We ran GFN1-xTB (tight binding) on monoclinic Ga5InN6 (Cm, no. 8) (+1% biaxial strain in the (001) plane) and found that its E_strain is 1.363 meV atom⁻¹ and its mean in-plane stress (negative in compression) is 1.574 GPa.
When orthorhombic Ti2YKO6 (Amm2, no. 38) is calculated with SevenNet-0 (machine-learned potential), the frequency of the lowest Γ-point optical mode (negative values denote imaginary frequencies) is -70.66 cm-1.
When cubic ordered HgSe0.75S0.25 (P-43m, no. 215) (+2.4% biaxial strain in the (001) plane) is calculated with PET-MAD-S 1.6+D3(BJ) (machine-learned potential), the volume is 29 Å^3/atom.
We ran DFT-r2SCAN on EuPbS2 (R-3m) (-3% biaxial strain in the (0001) plane) and found that its magnetic moment is 1.8 μB per atom.
We ran DFT-PBEsol on Pu2C3-type lanthanum sesquicarbide and found that its DOS within ~0.4 eV of E_F is 0.645 states/eV per atom.
We ran DFT-PBEsol on rhombohedral AlScLa2O6 (R-3, no. 148) (+2% biaxial strain in the (0001) plane) and found that its directionally averaged hole effective mass (harmonic mean) is 0.965 m0, its E_strain is 10.50 meV atom⁻¹ and its mean in-plane stress (negative in compression) is 7.213 GPa.
When hexagonal AlNbTiC (P-6m2, no. 187) (+3% uniaxial strain along [0001], other dimensions held) is calculated with DFT-PBEsol, the frequency of the lowest Γ-point optical mode (negative values denote imaginary frequencies) is 82.32 cm-1.
We ran DFT (LDA) on Hf3ZrO8 (C2/m) (-3% biaxial strain in the (001) plane) and found that its lattice parameter a is 9.290 Å, its unit-cell edge length b is 6.191 Å, its cell length c is 4.972 Å, its volumetric mass density is 8.765 g/cc, its mean nearest-neighbour distance is 2.047 Å and its d_min(O–first shell) is 2.045 Å.
We ran PET-OMat-S (machine-learned potential) on monoclinic Pb6OTe5 (C2/m, no. 12) (+1.2% biaxial strain in the (001) plane) and found that its E_strain is 1.082 meV atom⁻¹ and its mean in-plane stress (negative in compression) is 0.421 GPa.
We ran DFT-PBEsol on tetragonal Cu5FBr4 (I4/mmm, no. 139) (at 3 GPa) and found that its DOS within ~0.2 eV of E_F is 0.087 states/eV per atom.
We ran vdW-DF-cx on rhombohedral Pb4Sb2S5Te2 (R-3m, no. 166) (-2.4% uniaxial strain along [1-100], other dimensions held) and found that its E_strain is 4.871 meV atom⁻¹ and its longitudinal stress in uniaxial tension (+) or compression (−) is -2.378 GPa.
We ran DFT-PBE on monoclinic ordered SnS0.5Te0.5 (Cm, no. 8) and found that its volume is 29 Å^3/atom.
We ran DFT-r2SCAN on hexagonal WTiGe (P-62m, no. 189) (-1% biaxial strain in the (11-20) plane) and found that its volume is 16 Å^3/atom.
When ReO3-type tungsten(VI) oxide (-1.6% uniaxial strain along [001]) is calculated with DFT (LDA) (remark: doubtful), the frequency of the lowest Γ-point optical mode (negative values denote imaginary frequencies) is -269.6 cm-1.
We ran GFN1-xTB (tight binding) on MoNbS3Se (Pm) and found that its K_0 is 58 GPa.
When orthorhombic WGeSi (Cmcm, no. 63) (+1% biaxial strain in the (010) plane) is calculated with LAK, the volume is 15 Å^3/atom.
We ran DFT-PBE on La2Ru3Fe3Si4 (P2/m) and found that its magnetic moment is 0.3 μB per atom.
We ran PET-OMat-S (machine-learned potential) on LiCl (P63mc) and found that its volume is 21 Å^3/atom. Measurements on LiCl (Fm-3m) find a volume of 17.00 Å³/atom (diffraction).
When tetragonal SnTiBa2O6 (P4/mmm, no. 123) (-0.8% biaxial strain in the (100) plane) is calculated with DFT-HSE06, the calculated electronic band gap is 3.3 eV.
We ran DFT-PBEsol on matlockite-type SrFCl (-2.4% biaxial strain in the (001) plane) and found that its E_strain is 6.140 meV atom⁻¹ and its mean in-plane stress (negative in compression) is -2.058 GPa.
We ran PET-OMat-S (machine-learned potential) on Ti2MoN3 (Immm) and found that its K_0 is 278 GPa.
When trigonal tellurium (-2% biaxial strain in the (0001) plane) is calculated with DFT-PBE (remark: doubtful: the gap is so narrow that the bands may be crossed or inverted), the calculated minimum direct band gap is 0.046 eV. When unstrained Te (P3121) is measured, the band gap is 0.33 eV (298 K).
We ran DFT-r2SCAN on TiNiGeSi (Pmn21) and found that its lattice parameter a is 3.824 Å, its unit-cell edge length b is 5.643 Å, its cell length c is 5.048 Å, its volumetric mass density is 6.319 g/cc and its mean nearest-neighbour distance is 2.415 Å.
We ran rev-vdW-DF2 on beta-bismuth monoiodide (-0.5% biaxial strain in the (100) plane) and found that its volume is 40 Å^3/atom. Measurements on unstrained BiI (C2/m) find a volume of 39.78 Å³/atom (diffraction).
When cubic cesium magnesium fluoride (CsMgF3) (Pm-3m, no. 221) (+3% uniaxial strain along [111], other dimensions held) is calculated with WC, the directionally averaged hole effective mass (harmonic mean) is 1.289 m0.
When orthorhombic HCoSe2 (Cmcm, no. 63) is calculated with PET-OMat-S (machine-learned potential), the K_0 is 77 GPa.
When trigonal ordered Zn0.5Hg0.5S0.5Se0.5 (P3m1, no. 156) (at 0.5 GPa) is calculated with DFT-PBEsol (remark: doubtful: the gap is so narrow that the bands may be crossed or inverted), the calculated electronic band gap is 0.1 eV.
When hexagonal Cu9LaMg2 (P63/mmc, no. 194) is calculated with revPBE, the DOS within ~0.4 eV of E_F is 0.421 states/eV per atom.
We ran DFT-PBE on In4AlGa3N7Sb (Pm) and found that its mean Sb-site bond distance (CN = 4) is 2.603 Å.
We ran r²SCAN+rVV10 on MgCoO2 (Cm) and found that its magnetic moment is 0.0 μB per atom.
When trigonal ordered MnSe0.5Te0.5 (P3m1, no. 156) (on the lattice of Zn2SeTe) is calculated with DFT-PBE, the magnetic moment is 2.4 μB per atom.
When In2AlAsSb2 (P3m1) is calculated with PBEsol+D3(BJ), the formation energy per atom is -0.1 eV/atom.